{"formula": "Zn4SiGe3N8", "sg": "No. 1", "xc": "r2SCAN", "mean atomic volume [Å³/atom]": 11.7}
{"formula": "NaLiI6O16", "sg": "P-4", "xc": "PBE", "mean atomic volume [Å³/atom]": 16.4}
{"formula": "Ga3InHg2Se8", "sg": "No. 5", "xc": "r2SCAN", "mean atomic volume [Å³/atom]": 27.1}
{"formula": "zincblende tungsten carbide", "xc": "revPBE", "mean atomic volume [Å³/atom]": 13.1, "experiment": "WC (P-6m2): volume 10.38 Å³/atom (diffraction)"}
{"formula": "rocksalt zinc oxide", "xc": "PBE", "mean atomic volume [Å³/atom]": 10.1, "experiment": "ZnO (P63mc): volume 11.90 Å³/atom (293 K, diffraction)"}
{"formula": "SnHfGe2O8", "sg": "No. 10", "xc": "MACE-MPA-0 (machine-learned potential)", "mean atomic volume [Å³/atom]": 11.2}
{"formula": "AlLiSiGeO6", "sg": "No. 5", "xc": "rigid-ion Morse (force field)", "mean atomic volume [Å³/atom]": 10.3}
{"formula": "Pb4TeSe3", "sg": "Pm-3m", "xc": "PBEsol", "mean atomic volume [Å³/atom]": 29.5}